Simulation summary

crystal	symmetry	case	measured	functional	average volume per atom [A^3/atom]
trigonal Na3AsP2H18	P-3m1	-0.75% biaxial strain in the (10-10) plane	-	PET-MAD-S 1.6 (machine-learned potential)	9
ZrS2	Pca21	-	-	PET-OMat-S (machine-learned potential)	20
orthorhombic Pb2Si	Imm2	-1.5% uniaxial strain along [100]	-	LAK	36
monoclinic Zr2NbV2Re	C2/m	+1.5% biaxial strain in the (010) plane	-	PET-MAD-S 1.6 (machine-learned potential)	18
NaLa2TaO6	P21/c	-	-	DFT (PBEsol)	14
monoclinic NiPt	P2	-	-	MACE-MPA-0 (machine-learned potential)	14
hexagonal BAs	P-6m2	-	BAs (F-43m): volume 13.63 Å³/atom (diffraction)	GFN1-xTB (tight binding)	17
monoclinic YInGa2N4	Cm	-	-	PET-OMAD-S (machine-learned potential)	12
rhombohedral Co3Cu3Sn2	R-3m	-	-	MACE-MPA-0 (machine-learned potential)	13
TaNbRu2	P4mm	+4.5% biaxial strain in the (110) plane	-	DFT (r2SCAN)	16
rhombohedral Ga3AlP4	R3m	+2.4% biaxial strain in the (0001) plane	-	DFT (PBE)	22
KMgAs	P4/nmm	-3% biaxial strain in the (100) plane	-	DFT (PBE)	26
tetragonal ZrGeN2	P4/mmm	-	-	MACE-MPA-0 (machine-learned potential)	12
HfWMo2N4	P3m1	at 10 GPa	-	DFT (r2SCAN)	10
orthorhombic Zr3Ta3Sn4	Amm2	-	-	DFT (PBE)	21
hexagonal CO2	P6222	at 9 GPa	CO2 (Pa-3) at ambient pressure: volume 14.82 Å³/atom (150 K, diffraction)	PET-OMAD-S+D3(BJ) (machine-learned potential)	8
hexagonal close-packed Ir	-	-2% biaxial strain in the (0001) plane	unstrained Ir (Fm-3m): volume 14.15 Å³/atom (diffraction)	DFT (r2SCAN)	14
rock-salt HgTe	Fm-3m	-	HgTe (F-43m): volume 33.50 Å³/atom (diffraction)	DFT (PBE)	28
tetragonal WIr	P4/mmm	-	WIr (Pmma): volume 14.78 Å³/atom (diffraction)	DFT (PBE)	15
monoclinic Mg4Se3Te	Cm	+1.5% biaxial strain in the (001) plane	-	DFT (PBEsol)	28
trigonal HgZnSSe	P3m1	+1% biaxial strain in the (11-20) plane	-	vdW-DF-C09	24
orthorhombic Sc2NbVMg4Sb4	C222	-	-	DFT (PBEsol)	21
tetragonal CdFeO2	P4/mmm	-	-	DFT (PBEsol)	11
cubic CaSO4	F-43m	-2% uniaxial strain along [111]	unstrained CaSO4 (Cmcm): volume 12.73 Å³/atom (diffraction)	PBEsol+D3(BJ)	25
orthorhombic GeSe	-	-	volume 22.91 Å³/atom (diffraction)	rVV10	25
GeBi3SbSe7	P3m1	-	-	rev-vdW-DF2	27
monoclinic Pt2PdNiSi4	Pm	at 5 GPa	-	DFT (PBE)	14
trigonal MgZnO2	P3m1	-0.75% uniaxial strain along [11-20]	-	DFT (PBE)	12
cubic KTaO3	-	started as R3c	volume 12.69 Å³/atom (298 K, diffraction)	MACE-MPA-0 (machine-learned potential)	13
tetragonal ZrHfSe4	P4/mmm	-	-	DFT (PBEsol)	23
orthorhombic TiZr2Ta5Si4	Cmm2	-	-	PET-MAD-S 1.6 (machine-learned potential)	17
rhombohedral TiCrN2	R-3m	at 3 GPa	-	DFT (PBEsol)	9